{"compound": "N₄Ru", "space_group": "P1̄", "method": "HSE06", "computed bandgap energy [eV]": 0.0}
{"compound": "Al₄IrNi₂Pt", "space_group": "I4mm", "system": "+3% [110] uniaxial strain, lateral dimensions fixed", "method": "HSE12s+SOC", "computed bandgap energy [eV]": 0.0}
{"compound": "Pb₆Se₈Si", "space_group": "F4̄3m", "method": "mBJ", "computed bandgap energy [eV]": 2.5}
{"compound": "PbSnTeSe", "space_group": "Pmm2", "method": "CAM-B3LYP", "remark": "doubtful", "computed bandgap energy [eV]": 2.8}
{"compound": "Pb2Hg2ZnTe5", "space_group": "I-4m2", "system": "on the lattice of Cd2Hg2ZnTe5", "method": "HSE06", "computed bandgap energy [eV]": 1.1}
{"compound": "Ag₂CdPd₄Zn", "space_group": "P4/mmm", "method": "r2SCAN", "computed bandgap energy [eV]": 0.0}
{"compound": "Ca₂MoN₄Sr", "space_group": "Pmn2₁", "system": "at 4 gigapascals", "method": "r2SCAN", "computed bandgap energy [eV]": 2.8}
{"compound": "AgAuMo₁₆", "space_group": "C2/m", "system": "ε_[100] = +1.6%, uniaxial", "method": "HSE12", "computed bandgap energy [eV]": 0.0}
{"compound": "BaCdAsF", "space_group": "P4/nmm", "method": "PBEsol", "computed bandgap energy [eV]": 0.9}
{"compound": "C₂Ca", "space_group": "I4/mmm", "system": "at 2 gigapascals", "method": "HSE06", "computed bandgap energy [eV]": 2.3}
{"compound": "HfZr4Zn5", "space_group": "P4/mmm", "system": "+1.6% uniaxial strain along [100]", "method": "HSEsol+SOC", "computed bandgap energy [eV]": 0.0}
{"compound": "Cs4Te3Se", "space_group": "Pm", "method": "Hartree-Fock", "computed bandgap energy [eV]": 7.4}
{"compound": "C3H3P7S3", "space_group": "P-1", "method": "rVV10", "computed bandgap energy [eV]": 0.0}
{"compound": "V6NiBi2", "space_group": "P-62m", "method": "PBEsol", "computed bandgap energy [eV]": 0.0}
{"compound": "LaLiNiSi", "space_group": "F4̄3m", "method": "B3LYP", "computed bandgap energy [eV]": 1.2}
{"compound": "Pd₃Sc₂Y", "space_group": "P4/mmm", "system": "biaxially strained by -1.6% in the (001) plane", "method": "PBEsol", "computed bandgap energy [eV]": 0.0}
{"compound": "TiSi2-type Al₂Ru", "system": "ε_[010] = +3.6%, uniaxial", "method": "HSE06", "computed bandgap energy [eV]": 0.6, "expt.": "unstrained Al2Ru (Fddd): band gap = 0.3 eV (polycrystal, 95% dense, Arrhenius fit of resistivity above 500 K)"}
{"compound": "O₆PbTa₂", "space_group": "Pmma", "method": "HSE06", "computed bandgap energy [eV]": 3.7}
{"compound": "MgPbSnTe3", "space_group": "P3m1", "method": "GW (G0W0@HSE06)", "computed bandgap energy [eV]": 0.5}
{"compound": "Cl₄H₂Sn₂", "space_group": "P2₁/c", "method": "HSE06", "computed bandgap energy [eV]": 4.4}
{"compound": "NiPtRu₄", "space_group": "P3m1", "method": "HSE06", "computed bandgap energy [eV]": 0.0}
{"compound": "B4PNSb2", "space_group": "Pmm2", "method": "HSE06", "computed bandgap energy [eV]": 0.0}
{"compound": "C₆H₈O₄", "space_group": "P1", "system": "at 2 gigapascals", "method": "rVV10", "computed bandgap energy [eV]": 2.8}
{"compound": "GeO₈Ti₂Zr", "space_group": "P422", "method": "HSE06", "computed bandgap energy [eV]": 1.9}